Computed values

Within LDA, H4GaNF4 (I4/mcm) is found to have an atomic volume of 8.3 Å³ per atom. Within vdW-DF, PtCu5 (C2/m) is found to have an atomic volume of 13.4 Å³ per atom. MgCu2-type ZrW2 (+0.75% biaxial strain in the (001) plane) was studied in PET-MAD-S 1.6 (machine-learned potential), where its atomic volume equals 18.8 Å³ per atom. When unstrained ZrW2 (Fd-3m) is measured, the volume is 18.36 Å³/atom (diffraction). Within revPBE, MgY2NiAu (Cmmm) is found to have an atomic volume of 22.5 Å³ per atom. Na3SrYSe4 (P-43m) was studied in r2SCAN, where its atomic volume equals 32.3 Å³ per atom. Within PET-OMat-S (machine-learned potential), triphylite (lithium iron phosphate) (+1.6% biaxial strain in the (100) plane) (remark: not the ground state) is found to have an atomic volume of 11.0 Å³ per atom. In the lab, unstrained LiFePO4 (Pnma) shows a volume of 10.39 Å³/atom (293 K, diffraction). Within EAM (force field), Co7Pd3 (P3m1) is found to have an atomic volume of 12.4 Å³ per atom. As2P5I3 (Cm) (at 6 GPa) was studied in PBE+D3(BJ), where its atomic volume equals 21.1 Å³ per atom. gallium arsenide (P63/mmc) was studied in PET-OMat-S (machine-learned potential), where its atomic volume equals 19.7 Å³ per atom. In experiments on GaAs (F-43m), the volume is 22.59 Å³/atom (diffraction). Within PBE+U, alpha-nickel molybdate is found to have an atomic volume of 12.6 Å³ per atom. Within PBE, spinel tricobalt tetraselenide (Fd-3m) is found to have an atomic volume of 17.0 Å³ per atom. Experiment gives Co3Se4 (C2/m) a volume of 16.40 Å³/atom (diffraction). ordered W0.25Mo0.75N (P-3m1) (+2% biaxial strain in the (0001) plane) was studied in PBEsol, where its atomic volume equals 10.1 Å³ per atom. kappa-alumina (-2% biaxial strain in the (001) plane) was studied in r2SCAN, where its atomic volume equals 8.7 Å³ per atom. In experiments on unstrained Al2O3 (Pna21), the volume is 8.97 Å³/atom (diffraction). In7P4As3 (R3m) was studied in PBE, where its atomic volume equals 27.8 Å³ per atom. rock-salt indium nitride (Fm-3m) was studied in r2SCAN, where its atomic volume equals 12.6 Å³ per atom. Experimentally, InN (P63mc) has a volume of 15.39 Å³/atom (diffraction). Within PBEsol, tantalum pentoxide (Cmmm) (-1% uniaxial strain along [010]) is found to have an atomic volume of 13.5 Å³ per atom. Measurements on unstrained Ta2O5 (Pmmm) find a volume of 12.73 Å³/atom (diffraction). Within rVV10, WPtS4 (P2/m) is found to have an atomic volume of 19.7 Å³ per atom. ordered Na0.5Li0.5S (P63/mmc) (-0.8% uniaxial strain along [1-100]) was studied in PET-OMAD-S (machine-learned potential), where its atomic volume equals 19.0 Å³ per atom. Within PBEsol, orthorhombic lithium indium diselenide (-1% biaxial strain in the (010) plane) is found to have an atomic volume of 25.7 Å³ per atom. Tl2Ga2SeTe3 (Fmm2) was studied in PBEsol, where its atomic volume equals 28.4 Å³ per atom. Sn2Se3Te (P-3m1) was studied in PBE+D3(BJ), where its atomic volume equals 26.7 Å³ per atom. SnGeSi2O8 (Immm) (-1% uniaxial strain along [100]) was studied in LAK, where its atomic volume equals 9.3 Å³ per atom. Within PET-MAD-S 1.6 (machine-learned potential), HfZrGeSiO8 (I-4) (-1.6% uniaxial strain along [001]) is found to have an atomic volume of 10.0 Å³ per atom. Within r2SCAN, perovskite strontium molybdate(IV) (Pm-3m) is found to have an atomic volume of 12.6 Å³ per atom.